Calculated properties

scheelite VEuO4 by DFT-r2SCAN -> largest single-site spin moment (m_max) 6.035 μ_B
spinel VMg2O4 by HISS -> largest single-site spin moment (m_max) 0.813 μ_B
NbCrCa2O6 [P2_1/c] by DFT-PBEsol (remark: not the ground state) -> largest single-site spin moment (m_max) 2.375 μ_B
Ir2InO6 [P-31m] by HSEsol -> largest single-site spin moment (m_max) 0.761 μ_B
NiCs2Cl5 [I4mm], V(Cl)^{0} (site 1 of 2), 32-atom host supercell by DFT-r2SCAN -> largest single-site spin moment (m_max) 0.954 μ_B
Cr2S3Se [P3m1], V(Se)^{0}, 24-atom host supercell by r2SCAN+rVV10 (remark: doubtful) -> largest single-site spin moment (m_max) 2.078 μ_B
LiLa2RuO6 [C2/m] by DFT-PBEsol (remark: not the ground state) -> largest single-site spin moment (m_max) 1.603 μ_B [measured: LiLa2RuO6 (P21/c): ordered moment 2.2 μB (powder, for Ru, neutron diffraction)]
NiPd3 [P6_3/mmc], (0001) face, 4.4-Å-thick slab by DFT-r2SCAN -> largest single-site spin moment (m_max) 1.253 μ_B
SnCoF6 [R-3] by DFT-PBEsol -> largest single-site spin moment (m_max) 2.628 μ_B
CrInS3, 2D form by vdW-DF2 -> largest single-site spin moment (m_max) 2.860 μ_B
NpO2 [Fm-3m], (110) surface, 7.5 Å film by DFT-HSE06 -> largest single-site spin moment (m_max) 3.012 μ_B
Fe2HfSr3O9 [P-3m1], Mn(Fe), sublattice concentration 1/6 by r2SCAN+rVV10 (remark: doubtful: the cells may differ in a second way, such as a distortion that only some of them made, so their differences needn't come from the stated change) -> largest single-site spin moment (m_max) 3.566 μ_B
IrCs4O4 [C2/m], (0 1 0) face, 13.3-Å-thick slab by DFT-r2SCAN -> largest single-site spin moment (m_max) 1.662 μ_B
Cs2K2OsO4 [C2/m] by AM05 -> largest single-site spin moment (m_max) 1.212 μ_B
BiFe2Sb3F16 [Cm] by DFT-HSE06 -> largest single-site spin moment (m_max) 3.633 μ_B, mixing enthalpy with respect to C2/m FeBi2F8 and C2/m FeSb2F8 9.009 meV/atom
TlK [P6_3/mmc], Pb(Tl) (site 1 of 2), sublattice concentration 1/16 by DFT-HSE06 -> largest single-site spin moment (m_max) 0.122 μ_B
ZnCu2SiS4 [Pmn2_1], W(Si), sublattice concentration 1/4 by DFT-HSE06 (remark: doubtful: two programs disagree under PBEsol) -> largest single-site spin moment (m_max) 1.153 μ_B
CrCsSe2 [R-3m] by r2SCAN+rVV10 -> largest single-site spin moment (m_max) 3.160 μ_B
Fe2CrMgB4 [Pmmm], C(B) (3-fold site), sublattice concentration 1/16 by r2SCAN+rVV10 -> largest single-site spin moment (m_max) 1.933 μ_B
WMnGa2O8 [Cmmm] by r2SCAN+rVV10 -> largest single-site spin moment (m_max) 2.601 μ_B
Na3Fr2I5 [C2/m], Mg(Na) (6-fold site), sublattice concentration 1/9 by DFT-r2SCAN (remark: doubtful) -> largest single-site spin moment (m_max) 0.564 μ_B
Cr5RbS8 [C2/m] by SOGGA11 -> largest single-site spin moment (m_max) 2.815 μ_B
CrNa3O4 [I-42m] by DFT-HSE06 -> largest single-site spin moment (m_max) 0.846 μ_B
K6MnTe4 [P63mc] by r2SCAN+rVV10 -> largest single-site spin moment (m_max) 4.519 μ_B